Calculated properties

| crystal | symmetry | system | functional | remark | result | expt. |
|---|---|---|---|---|---|---|
| H4FeNiO4 | P2/m | - | optB86b-vdW | - | largest single-site spin moment (m<sub>max</sub>) 3.667 Bohr magnetons | - |
| Li<sub>2</sub>CoCl<sub>4</sub> | Cmmm | uniaxially strained by +1.6% along [100] | DFT (PBE) | - | largest single-site spin moment (m<sub>max</sub>) 2.548 Bohr magnetons; strain energy 0.523 meV per atom; σ (uniaxial, tension positive) 0.520 GPa | unstrained Li2CoCl4 (Cmmm): ordered moment 2.1 μB (for Co, 1.5 K, zero-field neutron powder diffraction) |
| rhombohedral perovskite lanthanum chromite | - | - | DFT (PBE) | - | largest single-site spin moment (m<sub>max</sub>) 2.606 Bohr magnetons | LaCrO3 (perovskite, Pnma): ordered moment 2.8 μB (for Cr) |
| Ba<sub>3</sub>Os<sub>2</sub>MnO<sub>9</sub> | P3m1 | - | DFT (r2SCAN) | - | largest single-site spin moment (m<sub>max</sub>) 4.430 Bohr magnetons | - |
| Na<sub>11</sub>Ag<sub>3</sub>Fe<sub>2</sub>O<sub>9</sub> | P3 | - | PBE+U | - | largest single-site spin moment (m<sub>max</sub>) 4.170 Bohr magnetons | - |
| Sc<sub>6</sub>Co<sub>6</sub>NiAl<sub>16</sub> | Fm-3m | - | DFT (PBE) | - | largest single-site spin moment (m<sub>max</sub>) 0.000 Bohr magnetons | - |
| MnNi<sub>2</sub>Cl<sub>6</sub> | - | two-dimensional crystal | PBEsol+U | - | largest single-site spin moment (m<sub>max</sub>) 4.575 Bohr magnetons | - |
| AgCrS<sub>2</sub> | P-3m1 | lattice parameters set to NaCrS<sub>2</sub> values | DFT (r2SCAN) | - | largest single-site spin moment (m<sub>max</sub>) 2.915 Bohr magnetons | AgCrS2 (R3m): ordered moment 2.66 μB (for Cr, at 1.5 K, by neutron diffraction, on a powder) |
| HfVN<sub>2</sub> | P4/mmm | in the ferromagnetic phase | WC | doubtful | largest single-site spin moment (m<sub>max</sub>) 0.797 Bohr magnetons | - |
| CdCu3SnSiO8 | R3m | -3% biaxial strain in the (0001) plane | DFT (PBE) | - | largest single-site spin moment (m<sub>max</sub>) 0.587 Bohr magnetons | - |
| delafossite AgCrO<sub>2</sub> | - | - | DFT (PBEsol) | - | largest single-site spin moment (m<sub>max</sub>) 2.793 Bohr magnetons | - |
| Ba2FeSnO6 | P4/mmm | - | DFT (PBEsol) | - | largest single-site spin moment (m<sub>max</sub>) 2.966 Bohr magnetons | - |